DFT results

## ZrTiAg₈ in C2/m, no. 12
PBEsol results
lattice parameter along the a axis: 5.052 Å
unit-cell edge length b: 14.31 Å
length of lattice vector c: 5.048 Å
ρ_calc: 9.799 g/cc
⟨dNN⟩: 2.831 Å
∠(a, c) of the conventional cell: 111.5 deg

## Ag₃AsO₃ in R3c, no. 161
r2SCAN results
lattice parameter along the a axis: 8.068 Å
length of lattice vector c: 10.57 Å
ρ_calc: 7.468 g/cc
⟨dNN⟩: 1.979 Å
minimum first-shell coordination distance d_min of Ag: 2.270 Å
longest Ag bond length in the first coordination shell: 2.530 Å

## TiCo₈ in I4/mmm, no. 139, under uniaxial strain of -1.6% in the [001] direction
PBEsol results
lattice parameter along the a axis: 7.483 Å
length of lattice vector c: 3.440 Å
ρ_calc: 8.955 g/cc
⟨dNN⟩: 2.398 Å
minimum first-shell coordination distance d_min of Ti: 2.514 Å
longest Ti bond length in the first coordination shell: 2.540 Å

## SnGe₁₃Si₂ in P3m1, no. 156
r2SCAN results
lattice parameter along the a axis: 4.021 Å
length of lattice vector c: 26.44 Å
ρ_calc: 5.019 g/cc
⟨dNN⟩: 2.447 Å

## MgIn₂HfO₆ in R-3, no. 148, under uniaxial strain of -0.5% in the [1-100] direction
HSE06 results
lattice parameter along the a axis: 5.394 Å
length of lattice vector c: 14.65 Å
ρ_calc: 7.108 g/cc
⟨dNN⟩: 2.083 Å
minimum first-shell coordination distance d_min of O: 2.078 Å
longest O bond length in the first coordination shell: 2.368 Å

## NpAs₂ (neptunium diarsenide) in P4/nmm, no. 129
PBEsol results
lattice parameter along the a axis: 3.908 Å
length of lattice vector c: 7.913 Å
ρ_calc: 10.63 g/cc
⟨dNN⟩: 2.798 Å
experiment: a = 3.93, c = 8.137 Å (diffraction)

## Sn3Ge2Si7 in Cm, +1.2% uniaxial strain along [001]
r2SCAN results
lattice parameter along the a axis: 13.41 Å
unit-cell edge length b: 4.032 Å
length of lattice vector c: 11.70 Å
ρ_calc: 4.053 g/cc
⟨dNN⟩: 2.435 Å
minimum first-shell coordination distance d_min of Sn: 2.544 Å

## NbRu₃O₈ in C2/m, no. 12, biaxial ε∥ = +1%, (001) plane
r2SCAN results
lattice parameter along the a axis: 9.303 Å
unit-cell edge length b: 6.181 Å
length of lattice vector c: 4.549 Å
ρ_calc: 6.655 g/cc
⟨dNN⟩: 1.970 Å
minimum first-shell coordination distance d_min of Nb: 1.986 Å

## Ca₃Zn in Cmcm, no. 63
r2SCAN results
lattice parameter along the a axis: 4.050 Å
unit-cell edge length b: 13.45 Å
length of lattice vector c: 10.11 Å
ρ_calc: 2.239 g/cc
⟨dNN⟩: 3.120 Å
experiment: density 2.2 g/cm³ (Re3B type, X-ray density, X-ray diffraction)

## CuAu₂In₂ in P-3m1, no. 164
r2SCAN results
lattice parameter along the a axis: 4.502 Å
length of lattice vector c: 5.625 Å
ρ_calc: 11.56 g/cc
⟨dNN⟩: 2.767 Å

## MnFe₃PtNi in Pmm2, no. 25, under an applied pressure of 2.5 GPa
PBEsol results
remark: doubtful
lattice parameter along the a axis: 2.550 Å
unit-cell edge length b: 3.571 Å
length of lattice vector c: 7.594 Å
ρ_calc: 11.44 g/cc
⟨dNN⟩: 2.439 Å

## Mn3CuAl4 in Pmmm
PBEsol results
lattice parameter along the a axis: 2.849 Å
unit-cell edge length b: 4.176 Å
length of lattice vector c: 8.367 Å
ρ_calc: 5.609 g/cc
⟨dNN⟩: 2.521 Å
minimum first-shell coordination distance d_min of Cu: 2.528 Å

## CdPb₄S₄Se in R3m, no. 160, under uniaxial strain of +2.25% in the [11-20] direction
r2SCAN results
lattice parameter along the a axis: 4.182 Å
length of lattice vector c: 50.84 Å
ρ_calc: 7.323 g/cc
⟨dNN⟩: 2.891 Å
minimum first-shell coordination distance d_min of Pb: 2.933 Å
longest Pb bond length in the first coordination shell: 3.085 Å

## SnGe₄Se₅ in C2/m, no. 12
PBEsol results
lattice parameter along the a axis: 13.22 Å
unit-cell edge length b: 3.983 Å
length of lattice vector c: 9.782 Å
ρ_calc: 5.957 g/cc
⟨dNN⟩: 2.757 Å
∠(a, c) of the conventional cell: 119.5 deg

## Mn₃Fe₇Pt₂Pd₂ in P4mm, no. 99
PBEsol results
remark: not the ground state; doubtful: the cells may be in different spin or electronic states, so their differences needn't come from the stated change
lattice parameter along the a axis: 2.650 Å
length of lattice vector c: 25.12 Å
ρ_calc: 10.90 g/cc
⟨dNN⟩: 2.566 Å

## AgZnBi in C2/m, +2.4% biaxial strain in the (010) plane
r2SCAN results
lattice parameter along the a axis: 8.307 Å
unit-cell edge length b: 4.511 Å
length of lattice vector c: 8.334 Å
ρ_calc: 9.027 g/cc
⟨dNN⟩: 2.745 Å
minimum first-shell coordination distance d_min of Bi: 2.865 Å

## Pd3TeSSe4 in P3m1
r2SCAN+D3(BJ) results
lattice parameter along the a axis: 3.774 Å
length of lattice vector c: 14.57 Å
ρ_calc: 7.344 g/cc
⟨dNN⟩: 2.527 Å
minimum first-shell coordination distance d_min of Pd: 2.475 Å
longest Pd bond length in the first coordination shell: 2.622 Å

## D8m pentatungsten trisilicide, under an applied pressure of 3 GPa
r2SCAN results
lattice parameter along the a axis: 9.593 Å
length of lattice vector c: 4.915 Å
ρ_calc: 14.73 g/cc
⟨dNN⟩: 2.502 Å
minimum first-shell coordination distance d_min of W: 2.458 Å
longest W bond length in the first coordination shell: 3.202 Å
experiment: W5Si3 (W5Si3-type, D8m, I4/mcm) at ambient pressure: density 14.56 g/cm³ (X-ray); W5Si3 (tetragonal, I4/mcm) at ambient pressure: a = 9.654, c = 4.969 Å

## Pb₃Sn₂S₂Te₃ in R3m, no. 160
HSE06 results
lattice parameter along the a axis: 4.402 Å
length of lattice vector c: 54.32 Å
ρ_calc: 7.138 g/cc
⟨dNN⟩: 3.034 Å

## UNi₄Al in F-43m, no. 216
PBEsol results
lattice parameter along the a axis: 6.788 Å
ρ_calc: 10.62 g/cc
⟨dNN⟩: 2.522 Å
experiment: a = 6.81 Å (UNi5 type (AuBe5 type), cubic, X-ray diffraction)

## Cd₅Se₄Te in R3m, no. 160
r2SCAN results
lattice parameter along the a axis: 4.401 Å
length of lattice vector c: 53.87 Å
ρ_calc: 5.545 g/cc
⟨dNN⟩: 2.672 Å

## MgY₂Ni₄Si₃ in P-4m2, no. 115
r2SCAN results
lattice parameter along the a axis: 3.989 Å
length of lattice vector c: 9.650 Å
ρ_calc: 5.635 g/cc
⟨dNN⟩: 2.459 Å
minimum first-shell coordination distance d_min of Mg: 2.423 Å
longest Mg bond length in the first coordination shell: 2.423 Å

## BaCu₄As₂ in R-3m, no. 166, biaxial ε∥ = -1.6%, (0001) plane
r2SCAN results
lattice parameter along the a axis: 4.124 Å
length of lattice vector c: 24.98 Å
ρ_calc: 7.330 g/cc
⟨dNN⟩: 2.559 Å
minimum first-shell coordination distance d_min of Cu: 2.434 Å
longest Cu bond length in the first coordination shell: 3.073 Å
experiment: unstrained BaCu4As2 (R-3m): a = 4.234, c = 24.475 Å (diffraction)

## FeCo₃Pt in P2₁/m, no. 11
PBEsol results
lattice parameter along the a axis: 5.675 Å
unit-cell edge length b: 3.597 Å
length of lattice vector c: 5.714 Å
ρ_calc: 12.18 g/cc
⟨dNN⟩: 2.436 Å
∠(a, c) of the conventional cell: 90.71 deg